Q: What does r2SCAN meta-GGA give for As3BiHg2Sn2 (space group C2, no. 5)?
A: The V/N is 30.5 Å³ per atom.

Q: What does DFT-LDA give for Ba2Y2LiAg3 (space group I4mm)?
A: The V/N is 26.1 Å³ per atom.

Q: What does MS-PBEl give for Ga2LaMgNi2 (space group P-3m1, no. 164) (at 9 GPa)?
A: The V/N is 16.5 Å³ per atom.

Task: estimate the r2SCAN meta-GGA result for Cl6CoCs2 (space group Fm-3m, no. 225).
Answer: V/N 29.5 Å³ per atom

Task: estimate the EAM (force field) result for AuCo2Fe2Ti (space group Imm2, no. 44) (-1% biaxial strain in the (001) plane).
Answer: V/N 13.1 Å³ per atom

Q: What does PET-MAD-S 1.6 (machine-learned potential) give for AlGa5N4P2 (space group P3m1, no. 156)?
A: The V/N is 13.8 Å³ per atom.

Task: estimate the vdW-DF2 result for Ba2FN (space group R-3m, no. 166) (+2.4% biaxial strain in the (0001) plane).
Answer: V/N 25.2 Å³ per atom

Q: What does PET-OMAD-S+D3(BJ) (machine-learned potential) give for cubic antiperovskite Ca3NSb?
A: The V/N is 21.2 Å³ per atom.
Experimentally, it has a volume of 22.87 Å³/atom (diffraction).

Q: What does r2SCAN+rVV10 give for O3PbSr (space group R-3, no. 148)?
A: The V/N is 15.7 Å³ per atom.
In the lab, O3PbSr (Pnma) shows a volume of 14.54 Å³/atom (diffraction).

Task: estimate the AM05 result for Ag3Al2Cu (space group P3m1, no. 156).
Answer: V/N 15.6 Å³ per atom

Q: What does DFT (PBEsol) give for GeMgN2 (space group R3m, no. 160)?
A: The V/N is 12.0 Å³ per atom.

Task: estimate the r2SCAN meta-GGA result for Al4N2PSb (space group Pm) (+1.5% uniaxial strain along [001]).
Answer: V/N 16.3 Å³ per atom

Q: What does B3PW91 give for SiSn (space group P-6m2, no. 187) (-0.8% biaxial strain in the (0001) plane)?
A: The V/N is 26.8 Å³ per atom.

Task: estimate the r2SCAN meta-GGA result for AlInN4Sc2 (space group R3m, no. 160) (+2.25% biaxial strain in the (0001) plane).
Answer: V/N 11.4 Å³ per atom

Task: estimate the MACE-MPA-0 (machine-learned potential) result for CaO6V2 (space group C2/m, no. 12) (remark: doubtful: it relaxed to a cell whose proportions differ from the given one's by over 8%).
Answer: V/N 16.2 Å³ per atom

Q: What does DFT (PBEsol) give for InLaN3Sc (space group P2/m, no. 10)?
A: The V/N is 14.0 Å³ per atom.